Computed values

- CrInPt<sub>2</sub> [P4/mmm], +2.4% isotropic strain within the (001) plane: SCAN net magnetic moment μ 0.00 Bohr magnetons per atom
- AuMn<sub>2</sub>RuSb<sub>2</sub> [P-4m2]: DFT (LDA) net magnetic moment μ 1.18 Bohr magnetons per atom
- Cu<sub>3</sub>NiPt<sub>2</sub> [Pmmm]: DFT (LDA) net magnetic moment μ 0.14 Bohr magnetons per atom
- Co2FeSi [P42/mmc]: BEEF-vdW net magnetic moment μ 1.27 Bohr magnetons per atom [measured: Co2FeSi (L2_1 Heusler, Fm-3m): saturation moment per atom 1.492 μB (5 K, SQUID magnetometry)]
- americium dioxide [Fm-3m], +2.25% isotropic strain within the (001) plane: DFT-r2SCAN net magnetic moment μ 1.67 Bohr magnetons per atom
- Ga<sub>5</sub>PtU [P4/mmm]: HSEsol (remark: doubtful) net magnetic moment μ 0.28 Bohr magnetons per atom
- Co<sub>2</sub>MoNi [I-4m2]: r2SCAN-L net magnetic moment μ 0.51 Bohr magnetons per atom
- CoCu<sub>2</sub> [P-3m1], ε<sub>biax</sub> = +3% in the (0001) plane, all other strains zero: DFT (LDA) net magnetic moment μ 0.50 Bohr magnetons per atom
- GdIn<sub>2</sub>Ni [Cmcm]: DFT-r2SCAN net magnetic moment μ 1.85 Bohr magnetons per atom
- Be<sub>5</sub>Fe [F-43m], antiferromagnetic order between adjacent (111) planes: mTASK net magnetic moment μ 0.00 Bohr magnetons per atom
- FeGaIn [Pmmm], antiferromagnetic order between adjacent (010) planes: OFR2 net magnetic moment μ 0.00 Bohr magnetons per atom
- plutonium(III) oxysulfide [P-3m1], uniaxial strain ∥ [0001]: +1.6%: optPBE-vdW net magnetic moment μ 2.00 Bohr magnetons per atom
- O<sub>3</sub>RuSb [Pm-3m]: revTPSS (remark: doubtful) net magnetic moment μ 0.21 Bohr magnetons per atom
- Co<sub>2</sub>FeMn<sub>3</sub> [P4/mmm]: DFT-r2SCAN net magnetic moment μ 2.33 Bohr magnetons per atom
- CoFeMnNi [Pmmm], under 3 GPa: vdW-DF-C09 net magnetic moment μ 0.00 Bohr magnetons per atom [measured: CoFeMnNi (fcc, Fm-3m) at ambient pressure: saturation moment per atom 0.19 μB (as-cast, not at 0 K)]
- Fe3Co4 [I4/mmm]: DFT-PBEsol net magnetic moment μ 2.12 Bohr magnetons per atom
- In<sub>4</sub>Mn<sub>2</sub>Sc [I4/mmm]: r2SCAN+rVV10 net magnetic moment μ 0.99 Bohr magnetons per atom
- Co<sub>3</sub>Fe<sub>8</sub>MnPd<sub>4</sub> [P4mm]: HSE12s (remark: doubtful: it relaxed to a cell whose proportions differ from the given one's by over 8%) net magnetic moment μ 2.42 Bohr magnetons per atom
- MnPd<sub>4</sub>Pt [C2/m], +2% isotropic strain within the (001) plane: mTASK net magnetic moment μ 0.00 Bohr magnetons per atom
- Cs<sub>3</sub>O<sub>4</sub>Rh [I4/mmm]: DFT-HSE06 net magnetic moment μ 0.25 Bohr magnetons per atom
- FeMnNi<sub>3</sub>Pd<sub>3</sub> [C2/m]: DFT (LDA) net magnetic moment μ 1.18 Bohr magnetons per atom
- Mo<sub>2</sub>Se<sub>2</sub>Te<sub>4</sub>V [P3m1], -1% isotropic strain within the (0001) plane: revTPSS net magnetic moment μ 0.11 Bohr magnetons per atom
- Co<sub>2</sub>RhW [I4/mmm], under 5 GPa: WC net magnetic moment μ 0.00 Bohr magnetons per atom
- Fe<sub>4</sub>MnNiPd<sub>4</sub> [P4mm]: DFT-PBEsol net magnetic moment μ 1.70 Bohr magnetons per atom